Q: What does GGA-PBEsol give for O₇Sc₂Ti₂ (No. 227)?
A: The volume is 10.6 Å3/atom.

Task: estimate the OFR2 result for NiAs-type TeZr.
Answer: DOS near EF (about ±0.2 eV) 0.386 states/eV per atom

Task: estimate the mBJ result for AsFMgO₄Pb (No. 15).
Answer: average electron effective mass 1.12 mₑ

Task: estimate the AM05 result for Ge₄Hf₂NbNi₄ (No. 71).
Answer: calculated band gap Eg 0.00 eV

Q: What does SevenNet-l3i5 (machine-learned potential) give for Sr2Pt (R-3m)?
A: The bulk modulus is 15 GPa.

Task: estimate the AM05 result for Ag₂LiNbSe₄ (No. 111).
Answer: reciprocal of the direction-averaged inverse hole effective mass 0.731 mₑ, G_Hill 9.02 GPa, aggregate Young's modulus Y (VRH) 23.37 GPa, elastic stiffness c11 53.38 GPa and elastic stiffness c12 11.04 GPa

Q: What does optB86b-vdW give for Al₂Au₂Ba (No. 139) (at p = 0.5 GPa)?
A: The volume is 22.9 Å3/atom.

Q: What does GGA-PBEsol give for Cs₂HgSe₂ (No. 12)?
A: The d_min(Hg–first shell) is 2.431 Å and the d_max from Hg to its first coordination shell is 2.431 Å.

Q: What does r²SCAN give for RhC₆N₆H₃ (No. 162)?
A: The calculated band gap Eg is 5.67 eV.

Task: estimate the SevenNet-0 (machine-learned potential) result for β1-F₆K₂U.
Answer: bulk modulus 43 GPa

Task: estimate the r2SCAN+D3(BJ) result for HfTe5 (Cmcm) (+3% uniaxial strain along [001], other dimensions held) (remark: doubtful).
Answer: strain energy 5.990 meV per atom

Q: What does HSE give for MgCd6S7 (R3m) (+0.75% biaxial strain in the (0001) plane)?
A: The out-of-plane strain normal to (0001) is -0.655 %.

Task: estimate the SevenNet-l3i5 (machine-learned potential) result for Ag₂LaY₃ (No. 123) (+2.4% uniaxial strain parallel to [110]).
Answer: volume 28.3 Å3/atom

Task: estimate the r²SCAN result for Al₄MoPt₂ (No. 166).
Answer: volume 15.6 Å3/atom

Task: estimate the GGA-PBEsol result for Br₆SnTi (No. 225).
Answer: optical transition energy (median) 2.628 eV

Q: What does r²SCAN give for Pb₄Se₃SnTe₂ (No. 107)?
A: The volume is 31.5 Å3/atom.

Q: What does r²SCAN give for Al₅Cu₂ (No. 139) (-2.25% isotropic strain within the (100) plane)?
A: The c lattice constant is 25.44 Å, the D_calc is 4.369 g/cm3, the avg. NN distance rNN is 2.610 Å, the d_min(Cu–first shell) is 2.519 Å, the d_max from Cu to its first coordination shell is 2.874 Å and the out-of-plane strain normal to (100) is 3.141 %.

Q: What does GGA-PBEsol give for Ba₂LaO₆Sb (No. 148) ((0001) biaxial strain, ε∥ = -1.5%, ε⊥ = 0) (remark: without LO-TO splitting)?
A: The highest Γ-point phonon frequency is 741 cm⁻¹.

Task: estimate the r2SCAN+rVV10 result for SSe₉Zr₅ (No. 156).
Answer: calculated Eg^dir 1.206 eV

Q: What does r²SCAN give for Ag (No. 225)?
A: The volume is 17.3 Å3/atom.
In experiments on it, the volume is 17.06 Å³/atom (diffraction).

Q: What does evGW@r2SCAN give for Al₂F₈Hf (No. 12) (+2% isotropic strain within the (010) plane)?
A: The calculated Eg^dir is 7.709 eV.

Q: What does r²SCAN give for As₃Rh₄SbZr₄ (No. 215)?
A: The volume is 19.2 Å3/atom.

Task: estimate the HSE03 result for ZrNi4Sb (F-43m) (+2.4% biaxial strain in the (001) plane, other dimensions held).
Answer: DOS near EF (about ±0.2 eV) 0.170 states/eV per atom, electron spin polarization in an energy window around EF 4.77 % and largest local magnetic moment (spin contribution) 0.484 μB

Q: What does HSE give for S₃Sr₂ (No. 2)?
A: The calculated Eg^dir is 2.547 eV.

Task: estimate the r²SCAN result for Ag₆F₈Sr (No. 148).
Answer: average electron effective mass 0.62 mₑ

Q: What does OFR2 give for Ir₂NiPtSi₄ (No. 38)?
A: The DOS near EF (about ±0.2 eV) is 0.293 states/eV per atom.

Q: What does HSE give for Ta₄Ti₅V (No. 123) (remark: doubtful: it includes the strain energy of another functional's geometry)?
A: The formation energy from the elements is 0.18 eV atom⁻¹.

Q: What does PET-MAD-S 1.6 (machine-learned potential) give for CoO₆Sr₂V (No. 225)?
A: The polycrystalline longitudinal elastic wave velocity vl is 7.603 km s⁻¹, the polycrystalline transverse sound velocity is 4.423 km s⁻¹ and the elastic-constant Debye temperature TD is 659.8 K.

Task: estimate the PET-MAD-S 1.6 (machine-learned potential) result for N₃Nb₄ (No. 166).
Answer: bulk modulus 181 GPa

Task: estimate the OFR2 result for hcp Ru (P63/mmc) (-1.5% uniaxial strain along [11-20]).
Answer: calculated band gap Eg 0.00 eV
Experiment gives unstrained Ru (hexagonal, P63/mmc) a band gap of 0 eV (a metal, no gap).

Task: estimate the GGA-PBEsol result for HfSi₈Zr₃ (No. 8) (Cm configuration).
Answer: calculated band gap Eg 0.00 eV

Q: What does r2SCAN+D3(BJ) give for Mg2CdI6 (C2/m) (at 8 GPa)?
A: The calculated band gap Eg is 2.49 eV.